Zn3V2O8 [Cmce, No. 64] by DFT (PBE) => calculated minimum direct energy gap 2.747 eV; vs expt.: band gap = 2.96 eV (powder, UV-vis absorption edge with integrating sphere)
beta-CuCl by PBEsol+SOC => calculated minimum direct energy gap 0.390 eV; vs expt.: CuCl (γ, F-43m): band gap = 3.39 eV